Simulation summary

DFT (PBE) predicts that tetragonal MnO2 (#102) (-1% (001) biaxial strain) has a volume per atom of 9 Å^3/atom. Experiment gives unstrained MnO2 (P42/mnm) a volume of 9.24 Å³/atom (diffraction). PET-OMAD-S+D3(BJ) (machine-learned potential) predicts that orthorhombic TaVO5 (#31) has a volume per atom of 13 Å^3/atom. Experiment gives TaVO5 (Pnma) a volume of 16.19 Å³/atom (diffraction). DFT (PBEsol) gives rhombohedral In3GaP4 (#160) (uniaxial [0001] strain of -1.5%) a volume per atom of 24 Å^3/atom. MACE-MPA-0 (machine-learned potential) predicts that monoclinic ZrTiGe2Si2 (#3) (+1% (001) biaxial strain) has a volume per atom of 16 Å^3/atom. DFT (r2SCAN) predicts that AlCu (Pmmn) has a volume per atom of 13 Å^3/atom. Measurements on AlCu (C2/m) find a volume of 14.03 Å³/atom (diffraction). DFT (PBEsol) predicts that hexagonal KCo2In9 (#191) (+1.5% (10-10) biaxial strain) has a volume per atom of 23 Å^3/atom. In experiments on unstrained KCo2In9 (P6/mmm), the volume is 23.63 Å³/atom (293 K, diffraction). GFN1-xTB (tight binding) gives willemite-II Si3N4 (#220) (-0.5% (001) biaxial strain) a volume per atom of 10 Å^3/atom. As measured, unstrained Si3N4 (P63/m) has a volume of 10.39 Å³/atom (150 K, diffraction). DFT (LDA) gives orthorhombic SrTaNb2O6 (#38) a volume per atom of 12 Å^3/atom. PBE+U predicts that tetragonal Mg9Gd2Os4Zn8 (#121) has a volume per atom of 20 Å^3/atom. DFT (PBE) predicts that orthorhombic TbIrSi2 (#71) (uniaxial [100] strain of -3%) has a volume per atom of 18 Å^3/atom. PBE+D3(BJ) predicts that monoclinic HfSSe (#12) (P = 3 GPa) has a volume per atom of 21 Å^3/atom. DFT (LDA) gives monoclinic AlB2N3 (#8) a volume per atom of 9 Å^3/atom. SevenNet-0+D3(BJ) (machine-learned potential) gives rhombohedral BiIn2SbTe6 (#160) (-2% (001) biaxial strain) a volume per atom of 31 Å^3/atom. MACE-MPA-0 (machine-learned potential) predicts that tetragonal MoWO5 (#107) (P = 8 GPa) (remark: doubtful: it relaxed to a cell whose proportions differ from the given one's by over 8%) has a volume per atom of 17 Å^3/atom. PET-OMAD-S (machine-learned potential) gives orthorhombic InAlPSb (#25) a volume per atom of 27 Å^3/atom. DFT (PBE) gives trigonal TiCoNiSi6 (#156) a volume per atom of 14 Å^3/atom. DFT (r2SCAN) gives rock-salt CsBr (#225) a volume per atom of 49 Å^3/atom. DFT (PBEsol) gives rhombohedral Cu2ZrWO6 (#148) a volume per atom of 11 Å^3/atom. SevenNet-0 (machine-learned potential) gives Pb2SSe (P3m1) a volume per atom of 29 Å^3/atom. DFT (LDA) predicts that CdCl2 (R-3m) has a volume per atom of 23 Å^3/atom. When it is measured, the volume is 24.94 Å³/atom (diffraction). PET-OMAD-S (machine-learned potential) gives trigonal MgZn3O4 (#156) (uniaxial [0001] strain of +4.5%) a volume per atom of 12 Å^3/atom. revPBE gives hexagonal Co2Ge a volume per atom of 12 Å^3/atom. DFT (LDA) gives cubic WO3 (uniaxial [001] strain of +1.6%) a volume per atom of 14 Å^3/atom. In experiments on unstrained WO3 (P21/c), the volume is 13.24 Å³/atom (diffraction). GFN1-xTB (tight binding) predicts that rhombohedral B7N4P3 (#160) has a volume per atom of 8 Å^3/atom.